DFT results

Q: What does HSE03 give for titanium manganese indium carbide (TiMnInC) [No. 186]?
A: The V/N is 15.0 Å³ per atom.

Task: estimate the PBEsol result for intermetallic YCu2AlCd [No. 107] (pressurized to 5 GPa).
Answer: V/N 17.4 Å³ per atom

Task: estimate the LDA result for Ge4SSe2Te [No. 10] (pressurized to 1.5 GPa).
Answer: V/N 21.2 Å³ per atom

Q: What does r2SCAN give for zirconium aluminum oxide (Zr2AlO5) [No. 63]?
A: The V/N is 12.5 Å³ per atom.

Q: What does r2SCAN give for lithium tantalum oxide (LiTaO3) [No. 62] (pressurized to 3 GPa)?
A: The V/N is 9.6 Å³ per atom.
In experiments on LiTaO3 (R3c) at ambient pressure, the volume is 10.56 Å³/atom (diffraction).

Task: estimate the MACE-MPA-0 (machine-learned potential) result for Sr2RuO4 [I4/mmm] (at 15 GPa).
Answer: V/N 12.8 Å³ per atom
Measurements on Sr2RuO4 (I4/mmm) at ambient pressure find a volume of 13.64 Å³/atom (diffraction).

Q: What does SCAN give for hafnium vanadium tungsten oxide (HfV2WO10) [No. 75] (pressurized to 10 GPa)?
A: The V/N is 11.4 Å³ per atom.

Q: What does SevenNet-l3i5 (machine-learned potential) give for YGeTaO6 [No. 149] (ε_biax = -3% in the (0001) plane)?
A: The V/N is 12.2 Å³ per atom.